First-principles data

Formula & Space group & Case & Functional & Remark & Result & measured \\
\hline
InGaN2 & P3m1, #156 & 6 GPa & DFT-HSE06 & - & theoretical band gap 1.4 eV & In0.5Ga0.5N (alloy, wurtzite, P63mc): band gap 1.75 eV (film, 295 K, optical absorption) \\
Sr2RuNbO6 & C2/m & - & MACE-MPA-0 (machine-learned potential) & without LO-TO splitting & top optical phonon 680 cm-1 & - \\
TiRu3Al6 & Amm2, #38 & +1% equibiaxial strain in (010) & DFT-r2SCAN & - & theoretical band gap 0.0 eV & - \\
AlB2-type MgB2 & P6/mmm, #191 & - & DFT-PBEsol & - & energy of formation -0.1 eV/atom & formation enthalpy -13.3 kcal/mol (298 K) \\
ScVGe4 & F222, #22 & - & SevenNet-0 (machine-learned potential) & - & energy of formation -0.3 eV/atom & - \\
SbAlPAs & Pmm2 & - & DFT-PBEsol & - & energy of formation -0.1 eV/atom & - \\
SnSi2 & I-4m2, #119 & +0.8% equibiaxial strain in (110) & DFT-HSE06 & - & theoretical smallest direct gap 0.913 eV & - \\
Sc2H3P3O9 & P63/m, #176 & +1.5% equibiaxial strain in (0001) & DFT-HSE06 & - & theoretical smallest direct gap 6.651 eV & - \\